{"compound": "Ga2PtZr2", "space_group": "No. 127", "system": "(100) surface plane, 13.0 Å thick film", "method": "HSE06", "calculated energy gap [eV]": 0.00}
{"compound": "LaSF", "space_group": "P-6m2", "measured": "LaSF (P4/nmm): optical gap = 2.8 eV (at an unstated temperature)", "method": "HSE12s", "calculated energy gap [eV]": 2.58}
{"compound": "RhRu5", "space_group": "No. 8", "system": "(010) surface plane, 8.1 Å thick film", "method": "HSE06", "calculated energy gap [eV]": 0.00}
{"compound": "RuW4V5", "space_group": "No. 123", "system": "(110) surface plane, 8.6 Å thick film", "method": "r²SCAN", "calculated energy gap [eV]": 0.00}
{"compound": "HgAg2SiS3Se", "space_group": "No. 8", "system": "(010) surface plane, 3.9 Å thick film", "method": "HSE06", "calculated energy gap [eV]": 1.59}
{"compound": "half-Heusler HfPtPb", "space_group": "F-43m", "method": "HSE06", "calculated energy gap [eV]": 1.02}
{"compound": "Zn4Cu5Ag", "space_group": "No. 123", "system": "(101) surface plane, 8.6 Å thick film", "method": "r²SCAN", "calculated energy gap [eV]": 0.00}
{"compound": "SnAs4S7", "space_group": "No. 8", "method": "LC-ωPBE", "remark": "doubtful: the k-mesh, or the interpolation on it, may be too coarse", "calculated energy gap [eV]": 4.84}
{"compound": "AgPt2PdO6", "space_group": "No. 65", "method": "PBEsol", "calculated energy gap [eV]": 0.00}
{"compound": "MnCu4Se4", "space_group": "No. 121", "system": "(001) surface plane, 22.2 Å thick film", "method": "HSE06", "calculated energy gap [eV]": 0.00}
{"compound": "InGaP2", "space_group": "Pmc21", "measured": "InGaP2 (alloy, F-43m): band gap = 1.9 eV (295 K)", "method": "HSE06", "calculated energy gap [eV]": 1.85}
{"compound": "InZr5", "space_group": "No. 65", "system": "(100) surface plane, 8.8 Å thick film", "method": "HSE06", "calculated energy gap [eV]": 0.00}
{"compound": "Ru2Pt2NiAl5", "space_group": "P4/mmm", "system": "(110) surface, 4.3 Å film", "method": "HSE06", "calculated energy gap [eV]": 0.00}
{"compound": "PbHgMgSiP4", "space_group": "No. 82", "method": "HSE06", "calculated energy gap [eV]": 1.44}
{"compound": "CuLa6Se5", "space_group": "No. 12", "system": "(010) surface plane, 6.4 Å thick film", "method": "HSE06", "calculated energy gap [eV]": 0.00}
{"compound": "Pt4Cu3Sn", "space_group": "I4/mmm", "system": "(100) surface, 4.0 Å film", "method": "HSE06", "calculated energy gap [eV]": 0.00}
{"compound": "SnSrS2", "space_group": "No. 11", "system": "(100) surface plane, 12.6 Å thick film", "method": "HSE06", "calculated energy gap [eV]": 1.66}
{"compound": "FeN2", "space_group": "No. 58", "method": "HSE06", "calculated energy gap [eV]": 0.00}
{"compound": "Zn2Cd3S3Te2", "space_group": "No. 8", "system": "(010) surface plane, 4.2 Å thick film", "method": "HSE06", "calculated energy gap [eV]": 3.16}
{"compound": "AgNi2Co3", "space_group": "No. 187", "method": "HSE06", "calculated energy gap [eV]": 0.00}
{"compound": "W3Re2Ta2", "space_group": "No. 8", "method": "r2SCAN+SOC", "calculated energy gap [eV]": 0.00}
{"compound": "Pb5SSe3Te", "space_group": "I4mm", "system": "(100) surface, 8.7 Å film", "method": "BLYP", "calculated energy gap [eV]": 0.95}
{"compound": "La2PAs", "space_group": "No. 123", "system": "(110) surface plane, 12.1 Å thick film", "method": "WC", "calculated energy gap [eV]": 0.00}
{"compound": "Mn2Ge", "space_group": "No. 194", "system": "(10-10) surface plane, 3.6 Å thick film", "method": "LDA", "calculated energy gap [eV]": 0.00}